DFT results

[DFT-LDA] AlAg in P-3m1: density of states within about 0.2 eV of the Fermi level = 0.307 states/eV per atom
[AM05] SnSi2 in I-4m2, on the lattice of GeSi2: density of states within about 0.2 eV of the Fermi level = 0.039 states/eV per atom
[PW91] HfTi2CN2 in P-3m1: density of states within about 0.2 eV of the Fermi level = 0.338 states/eV per atom
[DFT-LDA] Ti4Al2CN in P-3m1: density of states within about 0.2 eV of the Fermi level = 0.441 states/eV per atom
[LAK] A15 V3Si: density of states within about 0.2 eV of the Fermi level = 1.339 states/eV per atom
[DFT (r2SCAN)] body-centered cubic Ba, at 3 GPa (remark: doubtful): density of states within about 0.2 eV of the Fermi level = 1.097 states/eV per atom
[DFT (r2SCAN)] RuWTaC in P-6m2: density of states within about 0.2 eV of the Fermi level = 0.541 states/eV per atom
[DFT (r2SCAN)] HfSi2 in Cmcm, on the lattice of TiSi2: density of states within about 0.2 eV of the Fermi level = 0.165 states/eV per atom
[DFT (PBEsol)] CaCu5-type YCu5 in P6/mmm: density of states within about 0.2 eV of the Fermi level = 0.525 states/eV per atom, Drude plasma energy (mean over directions) = 5.744 eV, Drude plasma energy (in the basal plane) = 4.626 eV, Drude plasma energy (along c) = 7.495 eV, resistivity times mean free path, ρλ (mean over directions) = 9.861 10⁻¹⁶ Ω m², resistivity times mean free path, ρλ (in the basal plane) = 13.68 10⁻¹⁶ Ω m²
[DFT (r2SCAN)] face-centered cubic Au, +3% biaxial strain in the (110) plane: density of states within about 0.2 eV of the Fermi level = 0.272 states/eV per atom, mean Fermi velocity = 14.25 10⁵ m/s, Drude plasma energy (mean over directions) = 9.047 eV, resistivity times mean free path, ρλ (mean over directions) = 8.643 10⁻¹⁶ Ω m², mean in-plane stress, positive in tension = 4.637 GPa [lab value: unstrained Au (Fm-3m): plasma energy 9 eV]
[DFT (r2SCAN)] AuCuAl2 in P2/m: density of states within about 0.2 eV of the Fermi level = 0.288 states/eV per atom, mean Fermi velocity = 9.512 10⁵ m/s
[DFT (PBEsol)] α-PtTi, on the lattice of MoPt: density of states within about 0.2 eV of the Fermi level = 0.989 states/eV per atom, mean Fermi velocity = 3.316 10⁵ m/s
[DFT (PBE)] tetragonal ZrH2: density of states within about 0.2 eV of the Fermi level = 0.195 states/eV per atom, mean Fermi velocity = 4.743 10⁵ m/s
[DFT (PBE)] Ti2ZrVN2 in Amm2: density of states within about 0.2 eV of the Fermi level = 0.557 states/eV per atom
[PBEsol+SOC] rock-salt ZrC in Fm-3m, +2.25% biaxial strain in the (001) plane: density of states within about 0.2 eV of the Fermi level = 0.151 states/eV per atom, mean Fermi velocity = 5.354 10⁵ m/s
[DFT (PBEsol)] Na in Im-3m: density of states within about 0.2 eV of the Fermi level = 0.458 states/eV per atom, mean Fermi velocity = 10.70 10⁵ m/s, Drude plasma energy (mean over directions) = 6.027 eV, resistivity times mean free path, ρλ (mean over directions) = 13.99 10⁻¹⁶ Ω m² [lab value: plasma energy 5.71 eV (bcc, optical)]
[DFT (PBE)] fluorite-type LaH2 in Fm-3m, at 2.5 GPa: density of states within about 0.2 eV of the Fermi level = 0.309 states/eV per atom, mean Fermi velocity = 5.190 10⁵ m/s
[DFT (PBE)] TiHfCN in P3m1: density of states within about 0.2 eV of the Fermi level = 0.581 states/eV per atom, mean Fermi velocity = 3.155 10⁵ m/s
[PW91] fluorite-type NbH2: density of states within about 0.2 eV of the Fermi level = 0.325 states/eV per atom, mean Fermi velocity = 5.506 10⁵ m/s
[DFT (PBEsol)] Ru2LuSi2 in I4/mmm, on the lattice of LaRu2Si2: density of states within about 0.2 eV of the Fermi level = 0.528 states/eV per atom
[DFT (PBEsol)] hexagonal WC in P-6m2: density of states within about 0.2 eV of the Fermi level = 0.145 states/eV per atom, shear modulus (Hill average) = 295.3 GPa, Young's modulus (Hill average) = 714.4 GPa, elastic constant C11 = 736.1 GPa, elastic constant C12 = 244.7 GPa, elastic constant C13 = 190.0 GPa [lab value: shear modulus 270 GPa (298 K), Young's modulus 720 GPa (298 K), C11 720 GPa (single crystal, ultrasonic pulse-echo), C12 254 GPa (single crystal, ultrasonic pulse-echo), C13 267 GPa (single crystal)]
[vdW-DF-cx] SnAgPd2 in P-6m2: density of states within about 0.2 eV of the Fermi level = 0.362 states/eV per atom, mean Fermi velocity = 6.653 10⁵ m/s
[DFT (PBE)] ordered Ta0.5Nb0.5N in P-6m2: density of states within about 0.2 eV of the Fermi level = 0.068 states/eV per atom
[DFT (r2SCAN)] hcp Cd in P63/mmc: density of states within about 0.2 eV of the Fermi level = 0.213 states/eV per atom, mean Fermi velocity = 13.85 10⁵ m/s, Drude plasma energy (mean over directions) = 7.787 eV, Drude plasma energy (in the basal plane) = 7.508 eV, Drude plasma energy (along c) = 8.317 eV, resistivity times mean free path, ρλ (mean over directions) = 13.01 10⁻¹⁶ Ω m²
[WC] SnAg in I4_1/amd: density of states within about 0.2 eV of the Fermi level = 0.361 states/eV per atom, mean Fermi velocity = 10.50 10⁵ m/s
[revPBE] VWC2 in Pmm2: density of states within about 0.2 eV of the Fermi level = 0.726 states/eV per atom, mean Fermi velocity = 2.946 10⁵ m/s
[PW91] NiAs-type NiSe: density of states within about 0.2 eV of the Fermi level = 0.613 states/eV per atom
[DFT (PBE)] Cu in Fm-3m, +1.5% biaxial strain in the (001) plane: density of states within about 0.2 eV of the Fermi level = 0.305 states/eV per atom, mean Fermi velocity = 10.89 10⁵ m/s, Drude plasma energy (mean over directions) = 8.906 eV, Drude plasma energy (in the basal plane) = 8.916 eV, Drude plasma energy (along c) = 8.886 eV, resistivity times mean free path, ρλ (mean over directions) = 6.822 10⁻¹⁶ Ω m² [lab value: unstrained Cu (Fm-3m): plasma energy 8.8 eV (Drude fit to optical data), plasma energy 9.3 eV (optical constants), plasma energy 8.4 eV (300 K, infrared Drude fit)]
[vdW-DF-C09] ordered Mg0.5Cd0.5Ag in Fm-3m, on the lattice of MgAg2Zn: density of states within about 0.2 eV of the Fermi level = 0.243 states/eV per atom, mean Fermi velocity = 14.22 10⁵ m/s
[DFT (PBEsol)] alpha-Sn in Fd-3m, +0.75% biaxial strain in the (110) plane: density of states within about 0.2 eV of the Fermi level = 0.076 states/eV per atom, shear modulus (Hill average) = 21.81 GPa, Young's modulus (Hill average) = 55.39 GPa, energy relative to the unstrained cell = 0.715 meV/atom, mean in-plane stress, positive in tension = 0.555 GPa, Poisson's ratio (Hill average) = 0.270 [lab value: unstrained Sn (I41/amd): Young's modulus 44.3 GPa (tensile); unstrained Sn (tetragonal, I41/amd): Poisson's ratio 0.33 (298 K); unstrained Sn (β, I41/amd): shear modulus 18 GPa]
[LDA (VWN)] TaHfC2 in R-3m, on the lattice of TaNbC2: density of states within about 0.2 eV of the Fermi level = 0.265 states/eV per atom, mean Fermi velocity = 7.625 10⁵ m/s
[DFT (r2SCAN)] LaAg in Pm-3m, on the lattice of ScAg: density of states within about 0.2 eV of the Fermi level = 0.923 states/eV per atom, mean Fermi velocity = 6.066 10⁵ m/s, Drude plasma energy (mean over directions) = 7.288 eV, resistivity times mean free path, ρλ (mean over directions) = 6.591 10⁻¹⁶ Ω m²